When Sn3Ge2S10 in P-3m1 is calculated with SOGGA (remark: doubtful: it includes the strain energy of another functional's geometry), the formation energy is -0.34 eV/atom.

When NbMoN in P4/nmm is calculated with DFT-r2SCAN (remark: without LO-TO splitting), the highest zone-center phonon frequency is 583 cm-1.

We ran DFT-PBEsol on InBNP in Pmc21 and found that its lowest optical phonon at the zone centre (negative if imaginary) is 71.48 cm⁻¹.

We ran DFT-PBEsol on BiBa2K2Sb in P-4m2 (SL with (m, n) = (1, 1)) (remark: doubtful) and found that its static dielectric constant is 10.0.

We ran MACE-MPA-0 (machine-learned potential) on Ru2ScP2 in I4/mmm and found that its lowest optical phonon at the zone centre (negative if imaginary) is 94.09 cm⁻¹.

When Ir6RuTi in P4/mmm is calculated with OFR2, the formation energy is -0.36 eV/atom.

We ran rSCAN on SnCa2Se2S in Imm2 and found that its calculated smallest direct gap is 1.560 eV.

We ran DFT-PBEsol on RuLa2Ca2 in P4/mmm and found that its density of states within about 0.4 eV of the Fermi level is 0.956 states/eV per atom.

When zinc-blende magnesium telluride (under uniaxial strain of +2% in the [110] direction) is calculated with DSH, the calculated smallest direct gap is 3.635 eV. In experiments on unstrained MgTe (F-43m), the band gap is 3.67 eV (2 K).

We ran rMGGAC on GaS in Pnnm (+2% uniaxial strain along [100]) (remark: doubtful: the run may have ended in a false, metastable or unconverged electronic or spin state) and found that its calculated band gap is 2.50 eV. As measured, unstrained GaS (P63/mmc) has a band gap of 2.4 eV (approximate).

We ran DFT-HSE06 on Cs2I5Cl in R-3m and found that its calculated band gap is 2.39 eV.

We ran DFT-r2SCAN on niobium diarsenide (NbAs2) in C2/m (+0.5% equibiaxial strain in (001)) and found that its lattice constant a is 9.420 Å, its lattice constant b is 3.435 Å, its lattice constant c is 7.835 Å, its density is 7.323 g/cm³, its mean distance to the nearest neighbour is 2.616 Å and its shortest distance from As to its first shell of neighbours is 2.453 Å. In experiments on NbAs2 (monoclinic C12/m1, C2/m), a = 9.356, c = 7.797 Å (powder XRD, on the paper's own axes). In experiments on unstrained NbAs2 (monoclinic, C2/m), the density is 7.41 g/cm³.

We ran AM05 on Ti4Zn in I4/mmm (+2.4% biaxial strain in the (100) plane) and found that its density of states within about 0.2 eV of the Fermi level is 1.187 states/eV per atom, its energy relative to the unstrained cell is 10.66 meV/atom and its mean in-plane stress, positive in tension is 4.448 GPa.

When W3Ti in Immm is calculated with DFT-r2SCAN, the volume is 15.8 Å³/atom.

We ran DFT-HSE06 on Sn3GeO8 in P-4m2 (at 2.5 GPa) and found that its volume is 12.6 Å³/atom.

When SrScAgSe3 in Cmcm is calculated with r2SCAN+D3(BJ) (remark: doubtful: it includes the strain energy of another functional's geometry), the formation energy is -1.63 eV/atom.

When Be in P63/mmc (+1.8% shear strain between [0001] and [11-20]) is calculated with DFT-HSE06, the calculated band gap is 0.00 eV. Experimentally, unstrained Be (P63/mmc) has a band gap of 0 eV (a metal, no gap).

When Ga8Sb3As5 in I-4m2 is calculated with DFT-PBEsol, the volume is 24.8 Å³/atom.

When Ba2AlNbO6 in Fm-3m (on the lattice of Ba2AlBiO6) is calculated with DFT-PBEsol, the calculated band gap is 2.99 eV.

When CrRb2F4 in I4/mmm is calculated with OFR2, the net magnetic moment is 0.57 μB/atom.

When AlZnPtRu in F-43m is calculated with DFT-PBEsol, the bulk modulus is 216 GPa.

We ran DFT-PBEsol on BiCaBaH in P-6m2 and found that its formation energy is -0.78 eV/atom.

We ran DFT-HSE06 on InGa3Sb4 in P3m1 and found that its calculated smallest direct gap is 0.283 eV. Experimentally, Ga0.75In0.25Sb (alloy, F-43m) has a band gap of 0.5 eV (polycrystal, 300 K, electrical and optical).

We ran HSE06+BSE on Al4GeSiO10 in Amm2 and found that its binding energy of the lowest direct exciton is 0.740 eV and its refractive index at 589 nm with excitons is 1.813.